Computed values

paratellurite (TeO₂) was studied in HSE06@PBE, where its calculated E_gap equals 3.99 eV. Experiment gives it an optical gap of 3.75 eV (α).

A sheet of Sn2SSe (+1.2% uniaxial strain along a shortest lattice vector) was studied in SCAN (remark: doubtful), where its ionization potential (IP) equals 4.54 eV.

Within LDA, GaTlPAs [Pmm2, orthorhombic] is found to have a B_0 of 66 GPa.

Within rSCAN, Ge₃Sn₃N₈ [R3̄m, rhombohedral] (-2% (112̄0) biaxial strain) is found to have an effective mass of electrons of 0.18 m0.

CuAu-I ordered InGaAs2 [P-4m2] was studied in revTPSS, where its cell volume per atom equals 25.6 Å³/atom.

Within PET-OMAD-S (machine-learned potential), Cd₄S₃Se [P3m1, trigonal] (remark: without LO-TO splitting) is found to have a highest Γ-point phonon frequency of 289 cm⁻¹.

Sn₂AgIrHf₂ [R3m, rhombohedral] (+0.8% axial strain in the [11̄00] direction) was studied in LDA, where its lattice parameter along the a axis equals 4.477 Å, its lattice parameter c equals 21.70 Å, its density equals 11.89 g/cm³, its mean distance to the closest neighbouring atom equals 2.674 Å, its shortest Sn–X distance (X in the first shell) equals 2.695 Å and its maximum first-shell Sn–neighbour separation r_max equals 3.146 Å.

Cu₅Mo [P6₃22, hexagonal] was studied in r2SCAN (remark: doubtful: the average over energy may be far from the value at the Fermi level itself, and can even change the other way), where its electronic density of states near the Fermi level (within about 0.4 eV) equals 0.704 states/eV per atom.

Within PBEsol, a 2D sheet of TiHfS₂Se₂ (+0.5% in-plane biaxial strain) (remark: doubtful) is found to have an electronic density of states near the Fermi level (within about 0.2 eV) of 0.115 states/eV per atom.

Within r²SCAN+rVV10, TaScO₄ [Pnc2, orthorhombic] is found to have an effective mass of electrons of 1.43 m0.

diamond-cubic Sn (at 6 gigapascals) was studied in r2SCAN, where its calculated lowest direct bandgap equals 0.180 eV. Experimentally, Sn (Fd-3m) at ambient pressure has a band gap of 0 eV (at an unstated temperature).

Within MACE-MPA-0 (machine-learned potential), RuHfSr₂O₆ [I4/m, tetragonal] (+1% (001) biaxial strain) is found to have a cell volume per atom of 13.4 Å³/atom.

AlSb [F-43m] (on the lattice of GaSb) was studied in WC (remark: without LO-TO splitting), where its highest Γ-point phonon frequency equals 323 cm⁻¹. Measurements on unstrained AlSb (F-43m) find a highest zone-centre phonon of 319 cm⁻¹ (infrared reststrahlen reflectivity).

Within HSE06@PBE, CdMgS₂ [R3̄m, rhombohedral] (at 12 gigapascals) is found to have a calculated lowest direct bandgap of 2.745 eV.

K₂SeBr₆ [Fm3̄m, cubic] (+2.25% equibiaxial strain in (001), other strain components zero) was studied in PBEsol, where its energy relative to the unstrained structure equals 2.688 meV atom⁻¹ and its average in-plane normal stress (+ tensile, − compressive) equals 0.636 GPa.

Within HSE06@PBE, a 2D sheet of BiSnSbTe₄ is found to have a calculated lowest direct bandgap of 1.032 eV.

ScSb₂FeO₆ [R3m, rhombohedral] was studied in r2SCAN, where its reciprocal of the direction-averaged inverse hole effective mass equals 1.267 m0 and its largest local magnetic moment (spin contribution) equals 4.106 μ_B.

Pb4SnS4Se [R3m] (-2.4% biaxial strain in the (11-20) plane, other dimensions held) was studied in PBE, where its calculated E_gap equals 0.00 eV.

Within PBEsol, Ag₂LaLi [P4/mmm, tetragonal] (+1.6% uniaxial deformation along [110], cell otherwise fixed) is found to have an electronic density of states near the Fermi level (within about 0.2 eV) of 0.643 states/eV per atom and a mean Fermi velocity ⟨v_F⟩ of 5.215 10⁵ m/s.

Within PBEsol, CuIr [R3̄m, rhombohedral] (atoms initially in the CuPt-type arrangement) is found to have a lattice parameter along the a axis of 2.662 Å, a lattice parameter c of 12.69 Å, a density of 16.37 g/cm³, a mean distance to the closest neighbouring atom of 2.614 Å and a minimum nearest-neighbour distance for Ir of 2.614 Å.

Within PET-OMat-S (machine-learned potential), PdPtFe₆ [P4/mmm, tetragonal] is found to have a cell volume per atom of 13.0 Å³/atom.

Mg [Im-3m] was studied in r²SCAN+D3(BJ), where its electronic density of states near the Fermi level (within about 0.2 eV) equals 0.376 states/eV per atom, its shear modulus (VRH average) equals 13.11 GPa, its isotropic Young's modulus in the Voigt–Reuss–Hill (VRH) scheme equals 35.55 GPa, its stiffness matrix element C11 equals 42.64 GPa, its stiffness matrix element C12 equals 40.36 GPa and its stiffness matrix element C44 equals 38.38 GPa. Experiment gives Mg (P63/mmc) a shear modulus of 16.5 GPa (cast) and a Young's modulus of 44 GPa (tensile).

PdMg [P4/mmm] was studied in PET-OMAD-S (machine-learned potential), where its shear modulus (VRH average) equals 37.62 GPa, its isotropic Young's modulus in the Voigt–Reuss–Hill (VRH) scheme equals 100.1 GPa, its stiffness matrix element C11 equals 137.2 GPa, its stiffness matrix element C12 equals 69.26 GPa, its stiffness matrix element C13 equals 90.77 GPa and its stiffness matrix element C33 equals 112.4 GPa.

Within GFN1-xTB (tight binding), Al₄SbPAs₂ [Pm, monoclinic] (-2% (001) biaxial strain) is found to have an energy relative to the unstrained structure of 7.184 meV atom⁻¹ and an average in-plane normal stress (+ tensile, − compressive) of -2.681 GPa.